{"compound": "GeCSi₄N₈", "space_group": "R3m", "method": "GFN1-xTB (tight binding)", "atomic volume [Å³/atom]": 9.3}
{"compound": "TaNbSe5", "space_group": "Cmcm", "method": "r2SCAN", "atomic volume [Å³/atom]": 39.4}
{"compound": "wurtzite CdS", "space_group": "P63mc", "expt.": "volume = 25.12 Å³/atom (diffraction)", "method": "r2SCAN", "atomic volume [Å³/atom]": 25.5}
{"compound": "Sr₂ZrGeO₆", "space_group": "Fm3̄m", "method": "r2SCAN", "atomic volume [Å³/atom]": 12.4}
{"compound": "ordered Mg₀.₂₅Cd₀.₁₂₅Zn₀.₆₂₅Se", "space_group": "R3m", "method": "PBE", "atomic volume [Å³/atom]": 25.2}
{"compound": "ordered AlP₀.₅As₀.₅", "space_group": "P4̄m2", "method": "r2SCAN", "atomic volume [Å³/atom]": 21.6}
{"compound": "Sc₆HgAlC₂", "space_group": "P4/mmm", "system": "-0.75% isotropic strain within the (001) plane", "method": "PBEsol", "atomic volume [Å³/atom]": 17.7}
{"compound": "MnPdNi₂", "space_group": "R3m", "method": "LDA", "remark": "not the ground state; doubtful", "atomic volume [Å³/atom]": 11.2}
{"compound": "Ge2SeTe", "space_group": "Cm", "method": "PBEsol", "atomic volume [Å³/atom]": 24.0}
{"compound": "Sn₃Ge₈Si₃", "space_group": "Cm", "method": "GFN1-xTB (tight binding)", "atomic volume [Å³/atom]": 25.2}
{"compound": "MgZn₂O₃", "space_group": "Imm2", "system": "at 10 GPa", "method": "r2SCAN", "atomic volume [Å³/atom]": 11.1}
{"compound": "Zr₆CN₅", "space_group": "P2/m", "method": "r2SCAN", "atomic volume [Å³/atom]": 12.2}
{"compound": "ordered Mg₀.₂₅Cd₀.₂₅Zn₀.₅Te", "space_group": "Cm", "method": "PET-OMAD-S (machine-learned potential)", "atomic volume [Å³/atom]": 30.8}
{"compound": "InGa₂N₃", "space_group": "I4̄m2", "method": "GFN1-xTB (tight binding)", "atomic volume [Å³/atom]": 14.2}
{"compound": "Sc₃Ga₂AlN₆", "space_group": "P3m1", "method": "MACE-MPA-0 (machine-learned potential)", "atomic volume [Å³/atom]": 12.9}
{"compound": "gahnite (zinc aluminate)", "expt.": "volume = 9.46 Å³/atom (diffraction)", "method": "PBEsol", "atomic volume [Å³/atom]": 9.5}